Computed values

manganese cobalt boride (MnCoB2) in Pmn21, [001] axis strained uniaxially by -2.4% / GGA-PBE / lattice constant a: 3.038 Å / lattice constant b: 5.357 Å / lattice constant c: 3.916 Å / density: 7.061 g/cm³ / mean distance to the nearest neighbour: 1.959 Å / shortest distance from B to its first shell of neighbours: 1.821 Å
Li4Cl3Br in C2/m, +2.4% equibiaxial strain in (010) / GGA-PBEsol / longest distance from Li to its first shell of neighbours: 2.713 Å / strain normal to the (010) plane: -1.208 %
intermetallic CdHfBi2 in R-3m / GGA-PBEsol / density of states within about 0.2 eV of the Fermi level: 0.405 states/eV per atom / mean Fermi velocity: 7.155 10⁵ m/s
Si3Ge2Sn in P3m1 / r2SCAN+rVV10 / theoretical band gap: 0.0 eV
cadmium copper gallium oxide (Cd4CuGaO6) in P2/m, pressurized to 3 GPa / GGA-PBEsol / longest distance from Ga to its first shell of neighbours: 1.929 Å / change in volume: -2.807 %
GeSi3O8 in R3m / rigid-ion Morse (force field) / volume: 18 Å³ per atom
Al2NP in P3m1, at 5 GPa / PBE0 / theoretical smallest direct gap: 1.234 eV
indium gallium aluminum antimonide (In2GaAlSb4) in Pmm2, uniaxially strained by +2% along [010], zero transverse strain / DFT-LDA (remark: doubtful) / energy relative to the unstrained cell: 3.169 meV/atom
lead titanium zirconium oxide (Pb2TiZrO6) in P4/mmm / SevenNet-l3i5+D3(BJ) (machine-learned potential) / formation energy: -2.4 eV per atom
Rb2PbO3 in Cmcm / GGA-PBEsol (remark: without LO-TO splitting) / highest zone-center phonon frequency: 600 cm⁻¹
CsP4F13 in I-4, on the lattice of CsAs4F13 / HSE06@PBE / theoretical smallest direct gap: 6.321 eV
LaGa2BO6 in R32 / MACE-MPA-0 (machine-learned potential) / volume: 11 Å³ per atom
half-Heusler TiNiSi, [111] axis strained uniaxially by -0.8% / GGA-PBE (remark: doubtful) / static dielectric constant: 28
Cd2Ta2O7 in Fd-3m / TPSS (remark: doubtful) / hole mass (harmonic mean over directions): 1.628 m_e
FeSi-type RuSi in P213, [111] axis strained uniaxially by -3% / GGA-PBE (remark: without LO-TO splitting) / highest zone-center phonon frequency: 461 cm⁻¹
Pb3SeTe2 in P-6m2 / HSE03 / theoretical smallest direct gap: 0.832 eV
hexagonal InGaO3 in P63/mmc, +0.5% uniaxial strain along [0001] / SevenNet-0 (machine-learned potential) / energy relative to the unstrained cell: 0.161 meV/atom / uniaxial stress, positive in tension: 0.866 GPa
Mo4SSe6Te in Pm, [010] axis strained uniaxially by +1.5% / GFN1-xTB (tight binding) (remark: doubtful: it relaxed to a cell whose proportions differ from the given one's by over 8%) / energy relative to the unstrained cell: 1.632 meV/atom / uniaxial stress, positive in tension: 1.717 GPa
hafnium oxide (HfO2) in Pca21 / GGA-PBEsol / theoretical smallest direct gap: 4.557 eV [experiment: HfO2 (phase not stated): smallest direct gap = 5.9 eV]
lead hafnium tin oxide (Pb2HfSnO6) in Fm-3m, pressurized to 4.5 GPa / optB88-vdW / theoretical band gap: 2.7 eV
titanium zirconium tantalum silicide (TiZr2Ta5Si4) in Cmm2 / revTPSS / density of states within about 0.4 eV of the Fermi level: 0.591 states/eV per atom
lonsdaleite (C) in P63/mmc, -0.8% biaxial strain in the (0001) plane / revPBE+D3(BJ) / volume: 6 Å³ per atom [experiment: unstrained C (P63/mmc): volume = 5.56 Å³/atom (diffraction)]
B4N3P in P-6m2 / DFT-LDA / theoretical smallest direct gap: 0.361 eV
tetragonal perovskite BaTiO3, [001] axis strained uniaxially by -1.2% / rigid-ion Morse (force field) (remark: doubtful) / energy relative to the unstrained cell: 0.775 meV/atom / uniaxial stress, positive in tension: -1.647 GPa
lutetium aluminum oxide (LuAl3O6) in R3 / r²SCAN (remark: without LO-TO splitting) / highest zone-center phonon frequency: 752 cm⁻¹
titanium vanadium oxide (TiVO4) in Pc, [010] axis strained uniaxially by -2.25% / PET-OMat-S (machine-learned potential) / energy relative to the unstrained cell: 2.607 meV/atom / uniaxial stress, positive in tension: -3.542 GPa
CdI2-type RhTe2 / r2SCAN+rVV10 / density of states within about 0.2 eV of the Fermi level: 0.520 states/eV per atom / mean Fermi velocity: 6.422 10⁵ m/s
aluminum indium arsenide (AlIn3As4) in P-43m / SevenNet-l3i5 (machine-learned potential) / volume: 28 Å³ per atom
MoSeS in P-3m1, under biaxial strain of +3.6% in the (0001) plane, other dimensions fixed / PBE+D3(BJ) (remark: doubtful) / mean electronic relative permittivity: 13.98 / long-wavelength refractive index (mean over directions): 3.739
strontium aluminum titanium oxide (SrAl2TiO6) in I-42m / SevenNet-0 (machine-learned potential) / volume: 10 Å³ per atom
HfZrGeSiO8 in I-4, -0.8% equibiaxial strain in (001) / HSE06@PBE / theoretical smallest direct gap: 6.404 eV
lithium copper chloride (Li2CuCl3) in P-3m1 / GGA-PBE / hole mass (harmonic mean over directions): 2.558 m_e